DFT results

When α-Ti [P63/mmc] is calculated with PET-OMAD-S (machine-learned potential), the volume is 16.7 Å³/atom. As measured, Ti (P63/mmc) has a volume of 17.66 Å³/atom (diffraction).
When Y2SnSiO7 [Cm] is calculated with r2SCAN+rVV10, the volume is 14.1 Å³/atom.